| Formula | Symmetry | Case | Theory | Remark | Result | lab value |
|---|---|---|---|---|---|---|
| Ba4La2AlInO2 | I4/mmm | - | LDA (VWN) | - | near-Fermi-level density of states (DOS, window half-width ≈ 0.2 eV) 0.836 states/eV per atom | - |
| SrNiSn₃ | I4mm, No. 107 | - | r²SCAN | - | volume per atom 24.5 Å3/atom | volume 24.44 Å³/atom (diffraction) |
| HfVI₆ | P3̄1m, No. 162 | - | PET-OMat-S+D3(BJ) (machine-learned potential) | not the ground state | lowest optical phonon frequency at Γ (imaginary shown as negative) 50.98 cm-1 | - |
| InGa₃P₂Sb₂ | P4̄m2, No. 115 | - | GW (G0W0@r2SCAN) | - | calculated Eg (direct) 0.868 eV | - |
| Ta₃W₅ | P4/mmm, No. 123 | - | SCAN+rVV10 | - | E_form -0.12 eV per atom | - |
| Cu4P | I4/m | - | PBEsol+D3(BJ) | doubtful: it includes the strain energy of another functional's geometry | E_form -0.02 eV per atom | - |
| Sr₂BaPbTe₄ | P2/m, No. 10 | - | HSE06 | - | calculated Eg 2.60 eV | - |
| bismuthinite (Bi2S3) | Pnma | +0.75% biaxial strain in the (100) plane | HSE06+D3(BJ) | - | calculated Eg 1.88 eV | unstrained Bi2S3 (orthorhombic, Pnma): band gap 1.3 eV |